Computed values

Formula, Space group, System, Functional, Result, expt.
HfTiS4, P21, "(100) surface, 17.4 Å film", HSE12, computed lowest direct bandgap 1.559 eV, -
CsSrCl3, P4/mbm, "(100) surface, 15.5 Å film", HSE, computed lowest direct bandgap 5.978 eV, -
Cd5STe4, "Imm2, No. 44", "(100)-oriented surface, d_slab = 9.0 Å", HISS, computed lowest direct bandgap 2.566 eV, -
BiSbTe3, "R3m, No. 160", -, LDA (VWN), computed lowest direct bandgap 0.220 eV, -
orthorhombic antiperovskite OSiSr3, -, "(001)-oriented surface, d_slab = 3.5 Å", r²SCAN+D4, computed lowest direct bandgap 0.262 eV, "bulk OSiSr3 (Pnma): band gap = 0.84 eV (powder, diffuse reflectance)"
CdPb2Se3, "P-3m1, No. 164", "(10-10)-oriented surface, d_slab = 7.3 Å", HSE, computed lowest direct bandgap 1.499 eV, -
Se6TeTi2, "C2/m, No. 12", "two-dimensional crystal, number of layers: 3", HSE06+D3(BJ), computed lowest direct bandgap 0.639 eV, -
MgTe, R-3m, "sheet, 2 layers", HSEsol, computed lowest direct bandgap 3.541 eV, bulk MgTe (F-43m): band gap = 3.6 eV
IrNaS2, "P-3m1, No. 164", "(11-20)-oriented surface, d_slab = 9.1 Å", SCAN+rVV10, computed lowest direct bandgap 0.531 eV, -
GaAl4AsSb4, Imm2, -, HSEsol, computed lowest direct bandgap 1.234 eV; harmonic mean of the directional hole effective masses 0.194 m_0, -
InSe3Y, "P21/m, No. 11", -, HSE12, computed lowest direct bandgap 2.558 eV, -
CLiNS, "Pnma, No. 62", -, r²SCAN+D3(BJ)-ATM, computed lowest direct bandgap 4.210 eV, -
Al4As2PSb, "I-42m, No. 121", -, DFT-LDA, computed lowest direct bandgap 1.092 eV, -
Cl6K2LiSc, "I4/m, No. 87", "(100)-oriented surface, d_slab = 6.9 Å", HISS, computed lowest direct bandgap 6.416 eV, -
CdNaO2Rb, -, "(001)-cut slab, thickness t ≈ 7 Å (ordered-cell indices), Tl substitution at the outermost Rb sites", HSE, computed lowest direct bandgap 2.849 eV, -
AcAt3, "P63/m, No. 176", "(0001)-oriented surface, d_slab = 4.9 Å", sX-LDA, computed lowest direct bandgap 3.810 eV, -